Calculated properties

CClLaN2 [P2_1/m, #11] by DFT (PBEsol) => volume 15.5 Å³ per atom; vs experimental value: volume = 15.92 Å³/atom (diffraction)
ordered LiBr0.75Cl0.25 [Pm-3m, #221] by DFT (PBE) => volume 20.0 Å³ per atom
β′-AgZn [Pm-3m] by MACE-MPA-0 (machine-learned potential) => volume 16.1 Å³ per atom; vs experimental value: volume = 15.72 Å³/atom (diffraction)
Ge5PbSi4 [R3m, #160] by DFT (LDA) => volume 23.0 Å³ per atom
ordered Mg0.5Cd0.5Te [P4/mmm, #123], -1.5% axial strain in the [001] direction by PET-OMAD-S (machine-learned potential) => volume 26.2 Å³ per atom
TiSiO4 [P63mc], -0.5% biaxial strain in the (0001) plane by DFT (PBE) => volume 20.9 Å³ per atom
C2NbSi [P3m1, #156] by DFT (PBEsol) => volume 12.1 Å³ per atom
thallium lead triiodide (TlPbI3) [Cmcm, #63] by DFT (PBEsol) => volume 39.6 Å³ per atom; vs experimental value: volume = 40.81 Å³/atom (diffraction)